Computed values

DFT (r2SCAN) predicts that La3ZnAg2 (P-3m1) has a N(E) within ~0.4 eV of EF of 0.926 states/eV per atom and a mixing energy relative to LaZn and LaAg in the Pm-3m structure of 2.808 meV atom⁻¹.
LAK predicts that epsilon-titanium(II) hydride (I4/mmm) has a volume of 7.3 Å^3/atom. As measured, it has a volume of 7.25 Å³/atom (diffraction).
DFT (r2SCAN) predicts that KO3Br (R3m) has a volume of 16.8 Å^3/atom. Experimentally, it has a volume of 16.95 Å³/atom (diffraction).
revPBE gives antiperovskite CdCNi3 a N(E) within ~0.2 eV of EF of 0.882 states/eV per atom.
PBE+U predicts that zinc germanium dinitride (R-3m) (-0.5% (0001) biaxial strain) has a ΔE vs. the undeformed cell of 0.839 meV atom⁻¹ and a mean in-plane stress σ∥ (positive = tensile) of -2.644 GPa.
DFT (PBEsol) gives hcp rhenium (P63/mmc) a room-temperature resistivity of 12.3 micro-ohm cm. In experiments on Re (P63/mmc), the resistivity is 19.3 μΩ cm (hexagonal, 298 K).
DFT (PBEsol) predicts that HInO2 (Pmn21) has a compression modulus of 137 GPa.
HSE06@PBE gives pyrite-type magnesium ditelluride (Pa-3) a calculated lowest direct bandgap of 1.710 eV.
DFT-LDA gives cubic indium monophosphide (F-43m) (at 1.5 gigapascals) a harmonic average of the effective mass of holes over crystal directions of 0.124 mₑ. Measurements on InP (zincblende, F-43m) at ambient pressure find a hole mass of 0.6 m_e.
PET-OMAD-S (machine-learned potential) gives CsCl-type ScAg a volume of 19.3 Å^3/atom. When it is measured, the volume is 19.86 Å³/atom (diffraction).
PET-OMAD-S (machine-learned potential) gives Cs3KH4 (Pm-3m) a compression modulus of 13 GPa.
revPBE gives zinc-blende ZnTe (+1.6% (001) biaxial strain) a calculated lowest direct bandgap of 0.893 eV. In experiments on unstrained ZnTe (zincblende, F-43m), the band gap is 2.3 eV.
DFT (PBEsol) predicts that RuIr3 (Pm-3m) has a compression modulus of 381 GPa. Measurements on Ir0.75Ru0.25 (alloy, Fm-3m) find a bulk modulus of 332 GPa (X-ray diffraction in a diamond anvil cell).
WC predicts that wurtzite aluminium nitride (P63mc) has a calculated VBM–CBM gap of 4.12 eV. Measurements on it find a band gap of 6.28 eV.
EAM (force field) predicts that α-Zr (P63/mmc) has an isotropic shear modulus μ (Hill approximation) of 30.83 GPa, an aggregate Young's modulus Y (VRH) of 83.63 GPa, a second-order elastic constant C11 of 131.2 GPa, a second-order elastic constant C12 of 83.39 GPa, a second-order elastic constant C13 of 67.00 GPa and a second-order elastic constant C33 of 180.2 GPa. Experimentally, it has a shear modulus of 34 GPa (polycrystal), a Young's modulus of 94.5 GPa, a C11 of 143.68 GPa (α (hcp), single crystal, 298 K, adiabatic), a C12 of 72.8 GPa (single crystal, ultrasonic), a C13 of 65.4 GPa (alpha, hcp, single crystal, 292.85 K, adiabatic) and a C33 of 166 GPa (experimental value quoted from Landolt-Börnstein).
DFT (PBEsol) predicts that TaGeC2 (R3m) has a θD^el of 438.1 K.
DFT (PBE) predicts that W7Ta (P-4m2) has a ΔEf of 0.06 eV atom⁻¹.
DFT (PBE) gives Cs3LiF4 (Pm-3m) an isotropic shear modulus μ (Hill approximation) of 10.67 GPa, an aggregate Young's modulus Y (VRH) of 27.75 GPa, a highest phonon frequency at q = 0 for the cell used in the calculation of 194.2 1/cm, a Poisson's ratio (Hill) of 0.300, a longitudinal wave velocity of the polycrystalline aggregate of 3.094 km/s and a vt (polycrystal) of 1.653 km/s.
SevenNet-0 (machine-learned potential) gives Ag2InSn (P4/mmm) (remark: doubtful: it relaxed to a cell whose proportions differ from the given one's by over 8%) a lowest Γ-point phonon frequency excluding acoustic modes (imaginary reported as negative) of -31.37 1/cm.
DFT (PBEsol) gives Ru2AlSi (P4/mmm) a N(E) within ~0.4 eV of EF of 0.391 states/eV per atom, an isotropic shear modulus μ (Hill approximation) of 136.7 GPa, an aggregate Young's modulus Y (VRH) of 348.1 GPa, a highest phonon frequency at q = 0 for the cell used in the calculation of 392.5 1/cm, a Poisson's ratio (Hill) of 0.274 and a longitudinal wave velocity of the polycrystalline aggregate of 7.193 km/s.
DFT (PBEsol) predicts that B4 magnesium selenide (+2% biaxial strain parallel to (0001), zero out-of-plane strain) has a harmonic average of the effective mass of holes over crystal directions of 0.466 mₑ, a ΔE vs. the undeformed cell of 6.772 meV atom⁻¹ and a mean in-plane stress σ∥ (positive = tensile) of 2.043 GPa.
DFT (PBE) predicts that B1 lithium chloride has a calculated VBM–CBM gap of 6.56 eV. Experiment gives it a band gap of 9.5 eV (rock-salt, approximate).
PET-MAD-S 1.6 (machine-learned potential) gives TiWRuC (P-6m2) a ΔEf of -0.41 eV atom⁻¹.
GW (G0W0 from PBE) predicts that zinc-blende ZnS (F-43m) (at 5 GPa) has a calculated VBM–CBM gap of 3.66 eV. In experiments on ZnS (β, F-43m) at ambient pressure, the band gap is 3.54 eV (300 K).